We ran r²SCAN on ScHf3N4 in Pm-3m and found that its ΔE$_{f}$ is -2.01 eV/atom.
When Ta2V4O9 in P-3c1 is calculated with r²SCAN, the ΔE$_{f}$ is -2.70 eV/atom.
When W2C in Pbcn is calculated with r²SCAN, the ΔE$_{f}$ is -0.01 eV/atom. As measured, W2C (β) has a formation enthalpy of -26 kJ/mol (single crystal).
When Mn7Ni8Be in Pm-3m is calculated with r²SCAN, the ΔE$_{f}$ is -0.27 eV/atom.
When Hf$_{5}$Si$_{3}$N in P6$_{3}$/mcm, #193 is calculated with PBEsol, the ΔE$_{f}$ is -1.12 eV/atom.
We ran r²SCAN on Hf2OsZn in P21/m and found that its ΔE$_{f}$ is -0.40 eV/atom.
When NdPtAl$_{3}$ in I4mm, #107 is calculated with PBEsol, the ΔE$_{f}$ is -0.82 eV/atom.
We ran r²SCAN on Ta$_{2}$Ga in I4/mmm, #139 and found that its ΔE$_{f}$ is -0.15 eV/atom.
We ran r²SCAN on tetragonal zirconium trialuminide and found that its ΔE$_{f}$ is -0.53 eV/atom. When ZrAl3 (I4/mmm) is measured, the formation enthalpy is -206 kJ/mol (at 298 K, by solution calorimetry).
When K3Mo4O12 in Im-3m is calculated with r²SCAN, the ΔE$_{f}$ is -2.20 eV/atom.
We ran r²SCAN on Mo2Ni3P in P4332 and found that its ΔE$_{f}$ is -0.33 eV/atom.
We ran r²SCAN on Hf$_{3}$InB$_{4}$ in P$\bar{6}$m2, #187 and found that its ΔE$_{f}$ is -0.88 eV/atom.
We ran r²SCAN on ScTi$_{2}$C$_{3}$ in I4/mmm, #139 and found that its ΔE$_{f}$ is -0.71 eV/atom.
We ran r²SCAN on Ta$_{5}$WC$_{3}$ in P3m1, #156 and found that its ΔE$_{f}$ is -0.59 eV/atom.
We ran r²SCAN on CuBeAlSi2S7 in P31 and found that its ΔE$_{f}$ is -0.81 eV/atom.
We ran r²SCAN on AcCoSi in P2$_{1}$3, #198 and found that its ΔE$_{f}$ is -0.51 eV/atom.
We ran r²SCAN on Ti$_{6}$SnN$_{3}$ in P6$_{3}$/mmc, #194 and found that its ΔE$_{f}$ is -1.32 eV/atom.
We ran r²SCAN on LuTc$_{2}$AlC in Cmcm, #63 and found that its ΔE$_{f}$ is -0.37 eV/atom.
When CaCdHf$_{2}$O$_{6}$ in P2$_{1}$/m, #11 is calculated with r²SCAN, the ΔE$_{f}$ is -3.21 eV/atom.
When Zn$_{8}$TeSe$_{2}$S$_{5}$ in P$\bar{4}$, #81 is calculated with r²SCAN, the ΔE$_{f}$ is -0.87 eV/atom.
We ran r²SCAN on Sc$_{3}$P in Pnma, #62 and found that its ΔE$_{f}$ is -0.89 eV/atom.
When Hg$_{7}$CdGa$_{16}$O$_{32}$ in P$\bar{4}$3m, #215 is calculated with r²SCAN, the ΔE$_{f}$ is -1.60 eV/atom.
When Hf$_{7}$ZrO$_{16}$ in I$\bar{4}$m2, #119 is calculated with r²SCAN, the ΔE$_{f}$ is -3.75 eV/atom.
We ran r²SCAN on Zr$_{6}$Al$_{2}$O in Fm$\bar{3}$m, #225 and found that its ΔE$_{f}$ is -0.87 eV/atom.
When LuIr3Ga2 in P6/mmm is calculated with PBEsol, the ΔE$_{f}$ is -0.55 eV/atom.
When CuSn$_{2}$As$_{3}$ in Cc, #9 is calculated with r²SCAN+rVV10, the ΔE$_{f}$ is -0.09 eV/atom.
When Li$_{2}$TaIr$_{4}$Al in P4/mmm, #123 is calculated with r²SCAN, the ΔE$_{f}$ is -0.68 eV/atom.
We ran r²SCAN on CsLaO$_{2}$ in R$\bar{3}$m, #166 and found that its ΔE$_{f}$ is -2.80 eV/atom.
When LiTh$_{2}$B$_{3}$N$_{6}$ in C2/c, #15 is calculated with PBEsol, the ΔE$_{f}$ is -1.33 eV/atom.
We ran r²SCAN on Ta$_{3}$CoB$_{5}$ in P$\bar{6}$2c, #190 and found that its ΔE$_{f}$ is -0.65 eV/atom.
We ran r²SCAN on Ti2Ni8IrPtAl4 in Cmm2 and found that its ΔE$_{f}$ is -0.56 eV/atom.
We ran r²SCAN on L21 Co$_{2}$ZrAl and found that its ΔE$_{f}$ is -0.51 eV/atom.